We ran r2SCAN meta-GGA on ZrPtGe2 [P4/nmm] (P = 4 GPa) and found that its volume is 16.9 Å³ per atom.
We ran r2SCAN+D4 on C14H12O8S4 [P-1] (+1% uniaxial strain along [001]) and found that its volume is 11.2 Å³ per atom. Measurements on unstrained C14H12O8S4 (P-1) find a volume of 11.43 Å³/atom (100 K, diffraction).
We ran EAM (force field) on Ti2TaMoCo12 [Fmm2] and found that its volume is 12.4 Å³ per atom.
When CuAl8 [I4/mmm] is calculated with r2SCAN meta-GGA, the volume is 15.4 Å³ per atom.
We ran r2SCAN meta-GGA on Sc4AsTeSeS [P2/m] and found that its volume is 20.9 Å³ per atom.
We ran DFT (PBEsol) on Hf2FeSi [Amm2] and found that its volume is 16.2 Å³ per atom.
We ran N12 on KAl6 [Pm-3m] and found that its volume is 33.6 Å³ per atom.
We ran PET-MAD-S 1.6 (machine-learned potential) on Cu3SbTe4 [C2/m] and found that its volume is 24.0 Å³ per atom.
When AgAuIn2Te4 [I-4] is calculated with DFT (PBEsol), the volume is 32.8 Å³ per atom.
We ran DFT (PBEsol) on ScGeNO2 [Imma] and found that its volume is 10.0 Å³ per atom.
We ran HSE06 hybrid DFT on CoNi4Ag3 [Cmmm] (remark: doubtful) and found that its volume is 14.3 Å³ per atom.
When Ru2Al3 [I4/mmm] ([100] axis strained uniaxially by -0.75%) is calculated with DFT (PBEsol), the volume is 13.4 Å³ per atom.
We ran DFT (PBEsol) on La2AgHg [Fm-3m] and found that its volume is 27.4 Å³ per atom.
When CSe [P213] is calculated with rev-vdW-DF2 (remark: doubtful: two programs disagree under rev-vdW-DF2), the volume is 23.2 Å³ per atom.
We ran PET-MAD-S 1.6 (machine-learned potential) on K3GaH2F4 [C2/m] and found that its volume is 15.9 Å³ per atom.
When IrNiPd4 [Amm2] is calculated with DFT (PBEsol), the volume is 13.9 Å³ per atom.